Simulation summary

CSe2 (#136) / B3LYP / calculated Eg^dir: 3.333 eV
B2SbAs (#8), uniaxially strained by +1% along [100] / HSE12s / calculated Eg^dir: 1.172 eV / hole conductivity effective mass (directional harmonic mean): 0.278 m_e
wurtzite BeO (#186), +3.6% [11-20]/[1-100] shear strain / HSE06 / calculated Eg^dir: 9.554 eV / elastic strain energy: 4.641 meV atom⁻¹ / tangential stress: 6.038 GPa [experiment: unstrained BeO (wurtzite, P63mc): band gap 10.63 eV (77 K, direct)]
C22H12O4 (#2) / rVV10 (remark: doubtful: the cell isn't fully relaxed) / calculated Eg^dir: 1.905 eV
Bi2OS2 (P4/nmm), -2.25% biaxial strain in the (001) plane / MS2 / calculated Eg^dir: 0.979 eV [experiment: Bi2OS2 (P4/nmm): optical gap 0.99 eV (from a Tauc plot that assumes a direct transition, at an unstated temperature, by diffuse reflectance, on a powder)]
Ge2S3H2 (#148), -0.75% isotropic strain within the (0001) plane / HSE06+D3 / calculated Eg^dir: 3.797 eV / elastic strain energy: 0.102 meV atom⁻¹ / mean in-plane stress (negative in compression): -0.104 GPa
PbCdSeTe (#10) / HSE06 / calculated Eg^dir: 0.520 eV
Tl2CdGeO4 (#82), at the lattice parameters of K2CdGeO4 / LDA / calculated Eg^dir: 1.968 eV
Be2CuAlTe4 (I-42m) / DD-r2SCANH / calculated Eg^dir: 2.636 eV
In2Ga3Al3As8 (P3m1), P3m1 order with 0% unlike pairs / HSE06 / calculated Eg^dir: 1.092 eV / energy relative to the P3m1 ordering with 20% unlike pairs: -1.101 meV atom⁻¹
C13H6S12 (#2) / HSEsol / calculated Eg^dir: 1.943 eV
ordered MgGe0.5Sn1.5O3 (#8) / revTPSS / calculated Eg^dir: 1.760 eV